MoTaAsP (space group Imm2, orthorhombic) by r2SCAN-L → density of states within about 0.2 eV of the Fermi level 0.388 states/eV per atom, mean Fermi velocity 4.603 10⁵ m/s
BaTeI (space group Immm, orthorhombic) by r²SCAN → electron effective mass 0.40 electron masses
KRbAg2O4 (space group Amm2) by GGA-PBEsol → volume 20.0 Å³ per atom
InGa3O6 (space group Cm) by r²SCAN → highest zone-centre vibration of the computed cell 741.0 cm⁻¹
löllingite (iron diarsenide) by SevenNet-0 (machine-learned potential) (remark: without LO-TO splitting) → highest zone-center phonon 250 cm⁻¹
Ge3Si2 (space group I4_1/amd, tetragonal) by AM05 (remark: doubtful: it includes the strain energy of another functional's geometry) → formation energy 0.01 eV per atom
Hg2SbI2 (space group P-1, triclinic) by vdW-DF3-opt1 → volume 34.8 Å³ per atom
RhNbBaAs2 (space group I-4m2, tetragonal) by r2SCAN-L → theoretical band gap 0.00 eV
TaNbC (space group P2_1/m, monoclinic) by GGA-PBEsol → volume 13.7 Å³ per atom
Ti2HfZn3N6 (space group C2/m, monoclinic) by GGA-PBEsol → formation energy -0.88 eV per atom
phosphorus(V) fluoride (space group P6_3/mmc, hexagonal) by PET-MAD-S 1.6+D3(BJ) (machine-learned potential) (remark: without LO-TO splitting) → highest zone-center phonon 994 cm⁻¹
PdKNaH2 (space group I4mm, tetragonal) by r²SCAN → formation energy -0.28 eV per atom
ZnHgCd2Se4 (space group Cm, monoclinic), under biaxial strain of +1.6% in the (001) plane by PET-OMat-S (machine-learned potential) → lowest optical phonon at the zone centre (negative if imaginary) 28.18 cm⁻¹
zirconium trisulphide (space group P2_1/m, monoclinic), +1.5% strain applied along the [010] axis by LDA → energy relative to the unstrained cell 1.818 meV/atom, uniaxial stress, positive in tension 2.143 GPa
TiIr2Sn (space group I4/mmm) by PET-MAD-S 1.6 (machine-learned potential) → volume 15.8 Å³ per atom
NiFeCo2Zr8 (space group P422, tetragonal) by HSE03 → density of states within about 0.4 eV of the Fermi level 0.820 states/eV per atom
ScNiGa (space group P63/mmc) by GGA-PBEsol (remark: without LO-TO splitting) → highest zone-center phonon 284 cm⁻¹
FeBaO3 (space group Pm-3m, cubic), under biaxial strain of -0.75% in the (001) plane by LDA+U → magnetic moment 0.80 μB per atom; vs measured: unstrained FeBaO3 (cubic perovskite, Pm-3m): saturation moment per atom 0.7 μB (powder, in a saturating field, magnetisation)
AgCuFr2SO3 (space group Cm, monoclinic) by HSE → volume 28.5 Å³ per atom
GaTiSi (space group Cmcm, orthorhombic), under biaxial strain of +2.4% in the (001) plane by SevenNet-0 (machine-learned potential) → energy relative to the unstrained cell 6.074 meV/atom, mean in-plane stress, positive in tension 2.633 GPa
InAlCaO4 (space group P2_1/m, monoclinic) by optB86b-vdW (remark: doubtful) → hole mass (harmonic mean over directions) 2.320 m_e
BiAg5Ba2Se3S3 (space group Cm, monoclinic) by r²SCAN → mean electronic relative permittivity 8.184, long-wavelength refractive index (mean over directions) 2.861
Ge5Si3 (space group R3m, rhombohedral) by HSE (remark: without LO-TO splitting) → highest zone-center phonon 415 cm⁻¹
SnSi9 (space group R3m, rhombohedral) by HSE → formation energy 0.07 eV per atom